Within Meep, on r²SCAN+rVV10 with the gap of HSE06, Te4O9 (R-3, rhombohedral) is found to have a flat-lens zone efficiency η under 532 nm illumination of 39.9 %. CdGa4Sb4Se (R3m) was studied in HSE06 with spin-orbit coupling where it matters, over all directions, where its electron effective mass equals 0.05 m_e. Within r²SCAN+U, GaNbO4 (I41md) is found to have a V/N of 10.9 Å^3/atom. Experimentally, GaNbO4 (C2) has a volume of 12.59 Å³/atom (diffraction). MoSi2O6 (C2/c, monoclinic) was studied in r²SCAN+U with the gap of HSE06, with independent particles, where its thin-film extinction coefficient (k) at λ = 193 nm equals 0.42 and its refractive index n of the film at 193 nm equals 1.93. Zr2CuSi4 (Cmcm) was studied in isotropic Eliashberg theory in r²SCAN, where its isotropic Eliashberg T_c (r2SCAN) equals 0.0 K. Within r²SCAN+rVV10, the (110) surface of half-Heusler ZrNiSn (F-43m) (no spin) is found to have a surface energy γ of 2.26 J m-2. A15 Nb3Bi was studied in r2SCAN, where its density equals 10.55 g/cm3, its signed distance to the hull of all other phases (positive above) equals 2 meV per atom and its electronic density of states at the Fermi level N(E_F) equals 0.31 per eV per atom. Within r2SCAN, ScPb (I41/amd) is found to have a compression modulus of 69 GPa. Within r²SCAN+rVV10, the Ag2ReCl6 (0001) surface (R-3, rhombohedral) is found to have an ionization potential (IP) of 6.69 eV. ZrSi2O6 (C2/c, monoclinic) was studied in Boltzmann equation in r²SCAN, where its wave-like tunneling fraction of the lattice thermal conductivity at room temperature from the Boltzmann transport equation with r2SCAN equals 3.72 %, its ratio of κ_L in the most conductive direction to that in the least conductive at room temperature (Boltzmann transport, r²SCAN) equals 1.64, its lattice thermal conductivity along the least conductive direction at room temperature (r2SCAN) equals 7.43 W/mK, its ⟨Γ/ω⟩ (phonon BTE, r2SCAN, 300 K) equals 1.19 % and its directionally averaged lattice thermal conductivity κ_L at room temperature from the r2SCAN phonon BTE equals 9.25 W/mK. TaNb2VTe8 (P-3m1, trigonal) was studied in r2SCAN, where its density equals 7.02 g/cm3, its signed distance to the hull of all other phases (positive above) equals 49 meV per atom, its cohesive energy of the solid equals 4.10 eV atom⁻¹ and its electronic density of states at the Fermi level N(E_F) equals 0.54 per eV per atom. MgBeSn2P4 (I-4) was studied in B3LYP (remark: without LO-TO splitting), where its highest Γ-point phonon frequency equals 497 cm⁻¹. Within isotropic Eliashberg theory in PBEsol, Zr (Fm-3m) is found to have a superconducting critical temperature T_c from the isotropic Eliashberg equations of 11.8 K. As measured, Zr (hexagonal, P63/mmc) has a superconducting temperature of 0.55 K (zero magnetic field). Within r2SCAN, Ca2LaGa4 (Immm, orthorhombic) is found to have a density of 4.66 g/cm3, a signed distance to the hull of all other phases (positive above) of -1 meV per atom, a cohesive energy of the solid of 3.44 eV atom⁻¹ and an electronic density of states at the Fermi level N(E_F) of 0.50 per eV per atom. Within r2SCAN, YCu9Ga2 (I41/amd) is found to have a Drude plasma frequency calculated with r2SCAN of 4.44 eV, a ρ(300 K) for 8 nm × 8 nm wire from r2SCAN of 46.4 uOhm cm, a phonon contribution to the resistivity at 77 K (Ziman formula, r2SCAN meta-GGA) of 5.46 uOhm cm, an electron transport lifetime τ_tr at room temperature (Drude model, r2SCAN) of 8.6 fs, a r2SCAN phonon-limited TCR at room temperature of 0.351 % per K and a r2SCAN electrical resistivity anisotropy ratio (max/min) of 1.01. Within r2SCAN, Sc3SeS2 (Immm, orthorhombic) is found to have a lowest of the three principal plasma energies of 3.78 eV, a ratio of the second-largest to the largest principal plasma energy of 0.88, a solar absorptance α_s (flat surface) of 32 %, a visible light transmittance of a film 200 nm thick of 0.00 %, a Q_LSP (−ε′/ε″) at 555 nm of 1.27 and a reflectivity at 555 nm of 57 %. CuFeO3 (R-3, rhombohedral) (temperature: 300) was studied in HSE06, where its 4ph share of the total scattering rate of heat-carrying phonons at room temperature (HSE06 phonon BTE) equals 4.2 % and its phonon mean free path at 50% cumulative lattice thermal conductivity at room temperature (BTE, HSE06) equals 60.5 nm. Within HSE06, RbTiTaO5 (Pnma, orthorhombic) is found to have a calculated band gap of 4.81 eV. Within r²SCAN+U with independent particles and r²SCAN+U's gap, where absorption reaches 1 per μm, Ga4V2O9 (C2/m, monoclinic) (gap: own, wavelength: 589, thickness: 30) is found to have an E(α = 1 μm⁻¹) of 1.80 eV. MgHgTe2 (R3m, rhombohedral) was studied in Boltzmann equation in r²SCAN, where its wave-like tunneling fraction of the lattice thermal conductivity at room temperature from the Boltzmann transport equation with r2SCAN equals 3.98 %, its ratio of κ_L in the most conductive direction to that in the least conductive at room temperature (Boltzmann transport, r²SCAN) equals 1.53, its 300 K lattice thermal conductivity (LTC) in the lowest-κ direction from r2SCAN Boltzmann transport calculations equals 1.32 W/mK, its ⟨Γ/ω⟩ (phonon BTE, r2SCAN, 300 K) equals 5.35 % and its Tr(κ_L)/3 (r2SCAN, T = 300 K) equals 1.78 W/mK. Within r²SCANh, Mg2TiO4 (P4122) is found to have a high-frequency relative permittivity of 3.63, a lowest zone-centre optical mode frequency of 129 cm⁻¹ and a highest zone-centre vibrational frequency including the LO shift of 797 cm⁻¹. Within r2SCAN, Ac3GeSe2 (Immm, orthorhombic) is found to have a compression modulus of 60 GPa. Ra3Lu4O9 (R-3, rhombohedral) was studied in HSE06, where its calculated band gap equals 4.58 eV. Within r²SCAN+U, Ni2IO6 (Pnnm, orthorhombic) is found to have a magnetic moment per atom of 0.33 μB per atom. Within isotropic Eliashberg theory in r²SCAN, Sc2InS (R-3m, rhombohedral) is found to have a T_c from the isotropic Eliashberg equations using r2SCAN with any SOC correction applied of 0.0 K. Ti3AsN (Cmcm, orthorhombic) was studied in phonons alone in r²SCAN, at 300 K, where its electron mean free path λ at room temperature (r2SCAN) equals 5.0 nm. Within r2SCAN, Sr2PdGa3 (P6/mmm) is found to have a shear modulus of elasticity of 8 GPa and a Young's modulus of 22 GPa. Sr3Al3TaSi2O14 (P321) was studied in G0W0@r²SCAN, with spin-orbit coupling where it matters, at 300 K, where its valence-band density of states mass from G₀W₀ equals 8.09 m_e. the Y12Ni6Zn (100) surface (Im-3, cubic) was studied in r2SCAN, where its surface energy γ equals 1.21 J m-2. alpha-Ta2C (P-3m1, trigonal) was studied in phonons alone in r²SCAN, at 300 K, where its electron mean free path λ at room temperature (r2SCAN) equals 17.6 nm. Within r²SCAN+rVV10, AgInGeSe4 (I-4, tetragonal) is found to have a shear modulus of elasticity of 18 GPa and a Young's modulus of 47 GPa. the ZnTiN2 (11-20) surface (P3m1, trigonal) was studied in r2SCAN, where its surface energy γ equals 1.53 J m-2.